Simulation summary

Q: What does HSE06 give for hexagonal FrMnBr3 [P6_3/mmc, No. 194] (remark: not the ground state)?
A: The formation energy per atom is -1.64 eV atom⁻¹.

Q: What does TM give for cubic PtPS [P2_13, No. 198] (remark: doubtful: it includes the strain energy of another functional's geometry)?
A: The formation energy per atom is -0.42 eV atom⁻¹.

Task: estimate the PBEsol result for monoclinic MoRu6 [C2/m, No. 12].
Answer: formation energy per atom 0.09 eV atom⁻¹

Q: What does r²SCAN give for perovskite SrSnO3 [Pnma, No. 62]?
A: The formation energy per atom is -2.48 eV atom⁻¹.

Q: What does r2SCAN-L give for tetragonal Fe8S4Te3Se [I4mm, No. 107] (remark: doubtful: it includes the strain energy of another functional's geometry)?
A: The formation energy per atom is -0.23 eV atom⁻¹.

Q: What does PET-OMat-S (machine-learned potential) give for tetragonal Nb3B2 [P4/mbm, No. 127]?
A: The formation energy per atom is -0.63 eV atom⁻¹.

Task: estimate the PBEsol result for monoclinic La6GeSe5 [C2/m, No. 12].
Answer: formation energy per atom -1.86 eV atom⁻¹

Task: estimate the PBEsol result for L21 TiNi2Ga.
Answer: formation energy per atom -0.57 eV atom⁻¹
As measured, it has a formation enthalpy of -170 kJ/mol, or -0.4405 eV/atom (298 K, direct reaction calorimetry).

Q: What does LDA give for monoclinic Ga6Te4SeS [Cm, No. 8] (remark: doubtful: it includes the strain energy of another functional's geometry)?
A: The formation energy per atom is -0.39 eV atom⁻¹.

Q: What does r2SCAN+SOC give for monoclinic IrSnS4 [C2/m, No. 12] (remark: doubtful: it includes the strain energy of another functional's geometry)?
A: The formation energy per atom is -0.45 eV atom⁻¹.

Q: What does BLYP give for monoclinic AgCuGa2Te2Se2 [C2, No. 5] (remark: doubtful: it includes the strain energy of another functional's geometry)?
A: The formation energy per atom is -0.37 eV atom⁻¹.

Q: What does PBEsol give for triclinic CsKScInO4 [P-1, No. 2]?
A: The formation energy per atom is -2.14 eV atom⁻¹.

Q: What does r2SCAN+D3(BJ)-ATM give for W4MoS6Te4 [Cm]?
A: The formation energy per atom is -0.63 eV atom⁻¹.

Q: What does SevenNet-l3i5 (machine-learned potential) give for monoclinic ScTi3Co4Ni4 [Cm, No. 8]?
A: The formation energy per atom is -0.39 eV atom⁻¹.

Q: What does r2SCAN+rVV10 give for rhombohedral NiCuAl2 [R3m, No. 160]?
A: The formation energy per atom is -0.09 eV atom⁻¹.

Task: estimate the AM05 result for rhombohedral Ge3Si3C8 [R3m, No. 160].
Answer: formation energy per atom 0.37 eV atom⁻¹

Q: What does PBEsol give for tetragonal TiPtAu [P4/nmm, No. 129]?
A: The formation energy per atom is -0.75 eV atom⁻¹.

Q: What does r²SCAN give for orthorhombic Mn4Ga4AlIn3 [Imm2, No. 44] (remark: not the ground state; doubtful)?
A: The formation energy per atom is -0.08 eV atom⁻¹.

Task: estimate the PBEsol result for hexagonal Be2Hf [P6/mmm, No. 191].
Answer: formation energy per atom -0.16 eV atom⁻¹

Task: estimate the SCAN result for triclinic KNa2YBrCl5 [P1, No. 1] (remark: doubtful: it includes the strain energy of another functional's geometry).
Answer: formation energy per atom -2.31 eV atom⁻¹

Q: What does SG4 give for tetragonal SrMgZnGe2 [I-4m2, No. 119] (remark: doubtful: it includes the strain energy of another functional's geometry)?
A: The formation energy per atom is -0.43 eV atom⁻¹.

Task: estimate the PBEsol+D3 result for SnSeTe [C2].
Answer: formation energy per atom -0.17 eV atom⁻¹

Task: estimate the rSCAN result for orthorhombic Sr4SiGeO8 [Cmmm, No. 65].
Answer: formation energy per atom -2.91 eV atom⁻¹

Task: estimate the LDA result for rhombohedral ScPt3Ga3 [R-3, No. 148] (remark: doubtful: it includes the strain energy of another functional's geometry).
Answer: formation energy per atom -0.80 eV atom⁻¹

Q: What does r²SCAN give for monoclinic Zr6CN4O [C2, No. 5]?
A: The formation energy per atom is -1.97 eV atom⁻¹.

Q: What does r²SCAN give for HfSc5Rh4In6 [Amm2]?
A: The formation energy per atom is -0.75 eV atom⁻¹.

Task: estimate the HSE06 result for triclinic Cs4IrS3O [P1, No. 1] (remark: not the ground state; doubtful: it includes the strain energy of another functional's geometry).
Answer: formation energy per atom -0.89 eV atom⁻¹

Q: What does optPBE-vdW give for orthorhombic LaFeAl4 [Pmma, No. 51] (remark: doubtful: it includes the strain energy of another functional's geometry)?
A: The formation energy per atom is -0.47 eV atom⁻¹.

Task: estimate the r²SCAN result for MgYSc2Zn4 [R-3m].
Answer: formation energy per atom -0.33 eV atom⁻¹

Q: What does BLYP give for β-ZrSi [Cmcm] (remark: doubtful: it includes the strain energy of another functional's geometry)?
A: The formation energy per atom is -0.70 eV atom⁻¹.
Experimentally, ZrSi (phase not stated) has a formation enthalpy of -155 kJ/mol (298 K).

Task: estimate the MACE-MPA-0 (machine-learned potential) result for monoclinic Co2Ag2CuRu [C2/m, No. 12].
Answer: formation energy per atom 0.42 eV atom⁻¹

Q: What does PBEsol give for hexagonal Ru3Ir [P-6m2, No. 187]?
A: The formation energy per atom is -0.03 eV atom⁻¹.